Crystal, Symmetry, Case, Functional, Remark, Result, expt.
tetragonal NbWGeSi3, P4mm, "neutral antisite silicon on the niobium sublattice (SiNb), 24-atom cell, from the pure elements", DFT (LDA), doubtful: it includes the strain energy of another functional's geometry, ΔEf 4.25 eV, -
tetragonal Mn2Ni2PdCu, I4/mmm, -, DFT-r2SCAN, -, atomic volume 12.8 Å³ per atom, -
rhombohedral CoNi3Cu3 (11-20) surface, R3m, 6.2 Å film, DFT-r2SCAN, -, surface formation energy 2.20 J/m^2, -
YMgZn11, C2/m, middle pair, vdW-DF, -, mean density of states in a window of roughly ±0.4 eV centred on EF 0.240 states/eV per atom, -
Ir5Rh4, I4/mmm, -, DFT-PBEsol, -, calculated Eg 0.00 eV, -
Pt4Cu3Sn, I4/mmm, "(100) surface, 4.0 Å film", DFT-PBEsol, -, surface formation energy 1.88 J/m^2, -
trigonal CaYCu2Ge2, P-3m1, "neutral antisite copper on the germanium sublattice (CuGe), 24-atom cell, from the pure elements", MACE-MPA-0 (machine-learned potential), doubtful: it relaxed to a cell whose proportions differ from the given one's by over 8%, ΔEf 1.33 eV, -
tetragonal Au4In (100) surface, I4/m, 9.9 Å film, DFT-HSE06, -, WF 4.62 eV, -
tetragonal Ru2PtNiAl4, P4mm, -, DFT (LDA), doubtful: it includes the strain energy of another functional's geometry, E_form -0.77 eV per atom, -
Fe3S, I-4, "(100) surface, 8.9 Å film", GAM, doubtful: it includes the strain energy of another functional's geometry, surface formation energy 0.88 J/m^2, -
Zr2PtGe, P21/m, -, DFT-r2SCAN, -, atomic volume 19.4 Å³ per atom, -
tetragonal Cs2CuMnCl6, I4/mmm, -, r2SCAN+rVV10, doubtful: it includes the strain energy of another functional's geometry, E_form -1.76 eV per atom, -
monoclinic TiS3, P21/m, "aluminum-for-sulfur substitution (AlS) (site 2 of 3), 1 in 24", DFT (LDA), doubtful: it includes the strain energy of another functional's geometry, energy of substitution 0.85 eV, -
cubic CoAlSi, F-43m, "neutral antisite cobalt on the aluminum sublattice (CoAl), 24-atom cell", rev-vdW-DF2, -, mean density of states in a window of roughly ±0.4 eV centred on EF 0.596 states/eV per atom, -
monoclinic VPt3S3Se5, Cm, -, HSE06+D3(BJ), -, magnetization M 0.10 μB/atom, -
orthorhombic SrAg2GeS4, I222, -, DFT-HSE06, -, calculated largest gap near EF 1.414 eV; calculated energy separation between the highest filled and lowest empty states 1.414 eV, "SrAg2GeS4 (tetragonal Ag2BaGeS4 type, I-42m): band gap 1.73 eV (powder, diffuse reflectance)"